compound; symmetry; system; theory; remark; volume [Å³ per atom]; experiment
PdMn2; P-3m1; -; DFT-PBE; not the ground state; 15; -
RhTe (rhodium monotelluride); P63mc, no. 186; -; DFT-PBE; -; 25; RhTe (P63/mmc): volume = 19.51 Å³/atom (diffraction)
TiTaO4; P-421m; -; MACE-MPA-0 (machine-learned potential); -; 11; -
double perovskite barium yttrium niobate; -; +1.5% biaxial strain in the (110) plane; DFT-PBE; -; 16; unstrained Ba2YNbO6 (Fm-3m): volume = 14.99 Å³/atom (diffraction)
thallium indium sulfide-III; -; +2% biaxial strain in the (11-20) plane; MACE-MPA-0 (machine-learned potential); -; 25; unstrained TlInS2 (P63/mmc): volume = 23.43 Å³/atom (diffraction)
rock-salt zirconium(IV) carbide; Fm-3m, no. 225; -; CHGNet 0.3.0 (machine-learned potential); -; 13; volume = 12.98 Å³/atom (298 K, diffraction)
zinc-blende niobium(III) nitride; F-43m, no. 216; -; PBE+rVV10L; -; 14; NbN (Fm-3m): volume = 10.57 Å³/atom (diffraction)
LaScO3 (lanthanum scandium oxide); R-3c, no. 167; at 2 GPa; DFT-r2SCAN; -; 13; LaScO3 (Pnma) at ambient pressure: volume = 13.31 Å³/atom (diffraction)